{"compound": "ReRu", "space_group": "R-3m", "method": "PBEsol", "volume [Å³ per atom]": 14}
{"compound": "Ta₂MoN₃", "space_group": "No. 143", "method": "MACE-MPA-0 (machine-learned potential)", "bulk modulus [GPa]": 246}
{"compound": "Y₇GaN₈", "space_group": "No. 187", "method": "PBE", "remark": "doubtful: it includes the strain energy of another functional's geometry", "formation energy [eV per atom]": -1.4}
{"compound": "CdHgSSe", "space_group": "No. 160", "method": "PBEsol", "volume [Å³ per atom]": 27}
{"compound": "Ge₂SnSiO₈", "space_group": "No. 71", "system": "under biaxial strain of -2.4% in the (010) plane", "method": "PBEsol", "longest distance from Sn to its first shell of neighbours [Å]": 2.008, "strain normal to the (010) plane [%]": 0.971}
{"compound": "NiCoIn", "space_group": "No. 194", "method": "PET-OMat-S (machine-learned potential)", "formation energy [eV per atom]": 0.2}
{"compound": "ordered Zr₀.₂₅Ti₀.₇₅Si", "space_group": "No. 6", "method": "PBEsol", "density of states within about 0.2 eV of the Fermi level [states/eV per atom]": 0.302}
{"compound": "Tl₂LaLuS₄", "space_group": "No. 12", "system": "lattice fixed to that of Cs₂LaLuS₄", "method": "r²SCAN", "remark": "doubtful", "mean electron effective mass [electron masses]": 1.31}
{"compound": "SnGe₂O₆", "space_group": "No. 21", "system": "under 8 GPa", "method": "r²SCAN", "volume [Å³ per atom]": 12}
{"compound": "Sr₂CaMoO₆", "space_group": "No. 225", "system": "under 6 GPa", "method": "CHGNet 0.3.0 (machine-learned potential)", "volume [Å³ per atom]": 14, "observed": "Sr2CaMoO6 (P21/c) at ambient pressure: volume 13.79 Å³/atom (diffraction)"}
{"compound": "CuInSe₂", "space_group": "No. 115", "system": "under 2 GPa", "method": "r2SCAN+D4", "remark": "doubtful: the gap is so narrow that the bands may be crossed or inverted", "calculated smallest direct gap [eV]": 0.103, "observed": "CuInSe2 (chalcopyrite, I-42d) at ambient pressure: band gap 1.04 eV (300 K)"}
{"compound": "Ag₂PbSnO₄", "space_group": "No. 164", "system": "under 4 GPa", "method": "HSE03", "calculated band gap [eV]": 0.0}
{"compound": "vacancy-ordered double perovskite Cs₂SnCl₆", "system": "under biaxial strain of -2% in the (110) plane", "method": "PBE", "remark": "without LO-TO splitting", "highest zone-center phonon frequency [cm⁻¹]": 283, "observed": "unstrained Cs2SnCl6 (vacancy-ordered double perovskite, Fm-3m): highest zone-centre phonon 308 cm⁻¹ (powder, Raman spectroscopy)"}
{"compound": "ordered In₀.₇₅Ga₀.₂₅Te", "space_group": "No. 97", "system": "-0.8% [001] uniaxial strain", "method": "PBEsol", "energy relative to the unstrained cell [meV/atom]": 0.370, "uniaxial stress, positive in tension [GPa]": -0.471}
{"compound": "Sb₂S₃", "system": "2D form", "method": "optB88-vdW", "hole mass (harmonic mean over directions) [m_e]": 1.623}
{"compound": "BaSrHf₂O₆", "space_group": "No. 123", "system": "-2.4% [110] uniaxial strain", "method": "PBEsol", "mean electron effective mass [electron masses]": 0.46}